DFT results

Q: What does r²SCAN give for Cu3Ni4LuO12 [Im-3, no. 204]?
A: The DOS within ~0.4 eV of EF is 0.435 states/eV per atom.

Q: What does HSE06 give for Al2B2P3Sb [P3m1] (on the lattice of Al2B2P3As)?
A: The DOS within ~0.2 eV of EF is 0.178 states/eV per atom.

Q: What does HSE06 give for TlSr3 [P4/mmm, no. 123] (in the unit cell of Sr3Al) (remark: doubtful)?
A: The DOS within ~0.2 eV of EF is 0.579 states/eV per atom and the Fermi velocity averaged over the Fermi surface is 4.459 10⁵ m/s.

Q: What does PET-OMat-S (machine-learned potential) give for Fe5Al6 [Immm] (+0.5% biaxial strain in the (010) plane)?
A: The strain energy Es is 0.373 meV atom⁻¹ and the half-trace of the in-plane stress tensor (compression negative) is 0.941 GPa.

Q: What does LDA give for HgP2 [R3m, no. 160]?
A: The E_f is 0.06 eV per atom.

Q: What does PBEsol give for BeHg3S4 [P-43m]?
A: The CBM effective mass is 0.08 m_0.

Task: estimate the PBEsol+DMFT result for Ti4Mo3 [Cm] (at 15 GPa).
Answer: largest screened d-shell local moment in the paramagnetic phase 0.159 Bohr magnetons, largest instantaneous d-shell magnetic moment 1.742 Bohr magnetons and effective mass enhancement 1.142

Q: What does TM give for MnNbC [P-62m, no. 189] (in the unit cell of HfMnC)?
A: The DOS within ~0.2 eV of EF is 0.656 states/eV per atom.

Q: What does HSE06 give for Pd4Ni4PtFeMn2 [P1, no. 1]?
A: The magnetic moment is 1.41 μB per atom.

Task: estimate the PBEsol+DMFT result for Ni2Pt2Co3Fe [P-4m2, no. 115] (pressure: 4 GPa).
Answer: largest screened d-shell local moment in the paramagnetic phase 2.432 Bohr magnetons and largest instantaneous d-shell magnetic moment 2.709 Bohr magnetons

Q: What does rVV10 give for PtNbZr2S8 [Imm2, no. 44]?
A: The volume per atom is 21.4 Å^3/atom.

Task: estimate the rev-vdW-DF2 result for Sb2Si3S9 [P63/m, no. 176] (-1% (0001) biaxial strain).
Answer: hole conductivity effective mass (directional harmonic mean) 2.399 m_0, strain energy Es 0.916 meV atom⁻¹ and half-trace of the in-plane stress tensor (compression negative) -0.534 GPa

In experiments on La2NBi (P4/nmm), a = 4.806, c = 9.483 Å.
Task: estimate the PBEsol result for La2NBi [P4/nmm, no. 129].
Answer: length of lattice vector a 4.771 angstrom, length of lattice vector c 9.416 angstrom, volumetric mass density 7.760 g cm⁻³ and nearest-neighbor distance averaged over all atoms 2.601 angstrom

Q: What does SevenNet-l3i5+D3(BJ) (machine-learned potential) give for ScSF [Pmmn, no. 59]?
A: The volume per atom is 17.7 Å^3/atom.

Task: estimate the r²SCAN result for Sc4ZnAs4S [R3m, no. 160] (uniaxially strained by -1% along [11-20]) (remark: doubtful).
Answer: CBM effective mass 3.39 m_0

Task: estimate the B3PW91 result for UO2Br [Cmcm, no. 63] (uniaxially strained by +2.4% along [100]).
Answer: magnetic moment 0.25 μB per atom